First-principles data

LDA (VWN) gives orthorhombic IrO₄Ru [Cmmm, No. 65] a near-Fermi-level density of states (DOS, window half-width ≈ 0.2 eV) of 0.470 states/eV per atom.
DFT (PBEsol) gives orthorhombic Ge₄Si₃Zr [Pmm2, No. 25] a near-Fermi-level density of states (DOS, window half-width ≈ 0.2 eV) of 0.190 states/eV per atom.
DFT (PBEsol) predicts that a sheet of InSe (-0.75% biaxial strain in its plane) has an orientationally averaged effective hole mass (harmonic average) of 3.861 m₀, a strain energy of 0.786 meV per atom and a mean in-plane 2D stress (positive = tensile) of -0.548 N/m.
SevenNet-l3i5 (machine-learned potential) predicts that orthorhombic Ag₂BaTe₄Zr [Cmm2, No. 35] has an atomic volume of 35.9 Å^3/atom.
GFN1-xTB (tight binding) predicts that trigonal Al₃AsP₂ [P3m1, No. 156] has a bulk elastic modulus of 69 GPa.
PET-MAD-S 1.6 (machine-learned potential) gives monoclinic ordered Sr₀.₅Ca₀.₅Cd₂Bi₂ [P2/m, No. 10] (+3% biaxial strain parallel to (001)) an atomic volume of 33.1 Å^3/atom.
MACE-MPA-0 (machine-learned potential) predicts that Sr2BiNbO6 [P4/mmm] has a minimum optical phonon frequency ω_min at the Γ point (imaginary modes negative) of -175.0 cm⁻¹.
rVV10 predicts that monoclinic FeP₂S₆V [C2, No. 5] has an atomic volume of 19.5 Å^3/atom.
r2SCAN meta-GGA gives high quartz (silica) (+1.2% biaxial strain parallel to (101̄0)) a lattice parameter c of 5.611 angstrom, a density ρ of 2.405 g cm⁻³, an average nearest-neighbour interatomic distance of 1.613 angstrom, a minimum distance from O to its nearest neighbors of 1.612 angstrom, a longest O–X distance (X = first-shell neighbor) of 1.616 angstrom and a strain perpendicular to the (101̄0) plane of -1.245 %. Measurements on unstrained SiO2 (β-quartz, P6222) find a = 5.01, c = 5.446 Å and a density of 2533 kg/m³ (high-temperature phase).
PET-OMat-S (machine-learned potential) gives cubic molybdenum monocarbide an atomic volume of 10.4 Å^3/atom.
DFT (PBEsol) predicts that cubic PTO (PbTiO₃) [Pm3̄m, No. 221] (same cell size and shape as PbHfO₃) has an average nearest-neighbour interatomic distance of 2.224 angstrom and a mean distance between the titanium site and the 6 closest atoms of 2.054 angstrom.
r2SCAN meta-GGA predicts that Ag2CuSn [Pmm2] (-0.5% uniaxial strain along [001]) has an atomic volume of 17.3 Å^3/atom.
LDA (VWN) gives cubic zirconium nitride (ZrN) [Fm3̄m, No. 225] (same cell size and shape as NbN) (remark: doubtful) a ⟨v_F⟩ of 11.41 10⁵ m/s.
SevenNet-0 (machine-learned potential) gives orthorhombic ordered PbHf₀.₅Ti₀.₅O₃ [Amm2, No. 38] a minimum optical phonon frequency ω_min at the Γ point (imaginary modes negative) of 29.67 cm⁻¹.
rev-vdW-DF2 predicts that monoclinic FeO₄ [C2/c, No. 15] has an atomic volume of 13.2 Å^3/atom.
DFT (PBE) gives Rb2Zr2O5 [P4/mmm] a density ρ of 4.669 g cm⁻³, an average nearest-neighbour interatomic distance of 2.256 angstrom, an a-axis lattice constant of 4.097 angstrom, a lattice parameter c of 9.185 angstrom and a mean distance between the zirconium site and the 5 closest atoms of 2.077 angstrom.
DFT (PBE) predicts that cubic GePb [F4̄3m, No. 216] has a bulk elastic modulus of 36 GPa.
WC gives orthorhombic Ag₂AuIn₃ [Amm2, No. 38] an atomic volume of 20.2 Å^3/atom.
DFT-LDA predicts that Re3Co3Pt2 [P-6m2] has an atomic volume of 12.9 Å^3/atom.
DFT (PBE) gives monoclinic C₃HfV₂ [C2/m, No. 12] (same cell size and shape as HfTa₂C₃) an average nearest-neighbour interatomic distance of 2.204 angstrom and a mean distance between the vanadium site and the 6 closest atoms of 2.234 angstrom.
PBE+D3(BJ) predicts that orthorhombic B₃InN₄ [Pmm2, No. 25] has a minimum optical phonon frequency ω_min at the Γ point (imaginary modes negative) of -245.5 cm⁻¹.
r2SCAN+rVV10 predicts that Ti2CS [P63/mmc] (remark: doubtful: it includes the strain energy of another functional's geometry) has a ΔE_f of -1.50 eV per atom.
r2SCAN+D3(BJ) gives trigonal Te [P3121] an atomic volume of 33.9 Å^3/atom. In the lab, it shows a volume of 34.00 Å³/atom (diffraction).
DFT-LDA gives trigonal ordered ZnS₀.₅Se₀.₅ [P3m1, No. 156] (-1% biaxial strain parallel to (0001)) (remark: without LO-TO splitting) a highest optical phonon frequency at Γ of 326 cm⁻¹.